formula & space group & system & method & remark & result & expt. \\
\hline
Bi$_4$CuPd$_3$Sr$_2$ & No. 115 & - & HISS & - & volume 25 Å³ per atom & - \\
ZnFeSr$_2$O$_6$ & No. 225 & external pressure of 6 GPa & DFT (LDA) & - & density of states within about 0.2 eV of the Fermi level 0.483 states/eV per atom; spin polarisation near the Fermi level -65.14 %; largest spin moment on one atom 2.134 μB & - \\
NbKO$_3$ & No. 38 & [001], [100] shear strain component = +3% & r2SCAN-L & - & energy relative to the unstrained cell 2.900 meV/atom; shear stress 2.510 GPa & - \\
Zn$_3$HgSe$_3$Te & No. 156 & - & DFT-PBEsol & - & formation energy -0.5 eV per atom & - \\
Ga$_2$ZnV & No. 119 & +1.2% [001] uniaxial strain & LAK & - & density of states within about 0.2 eV of the Fermi level 0.408 states/eV per atom; mean Fermi velocity 4.438 10⁵ m/s & - \\
PbAgSm & No. 186 & [1$\bar{1}$00], [0001] shear strain component = +2.25% & DFT-PBEsol & - & magnetic moment 1.9 μB per atom & - \\
Tl$_2$Li$_2$SiS$_6$ & No. 9 & - & SevenNet-0 (machine-learned potential) & - & formation energy -0.6 eV per atom & - \\
LiNbO3-type TiMgO$_3$ & - & - & DFT-r2SCAN & - & volume 10 Å³ per atom & TiMgO3 (R-3): volume 10.26 Å³/atom (diffraction) \\
NaSrPbNbO6 & F-43m & - & BEEF-vdW & - & volume 14 Å³ per atom & - \\
In$_4$Li$_3$RbH$_4$ & No. 6 & - & AK13 & - & computed smallest direct gap 0.687 eV & - \\
Co$_2$Au$_2$TeO$_6$ & No. 12 & - & MACE-MPA-0 (machine-learned potential) & - & bulk modulus 80 GPa & - \\
B2 ZrCu & - & - & TPSS & doubtful: it includes the strain energy of another functional's geometry & formation energy -0.1 eV per atom & - \\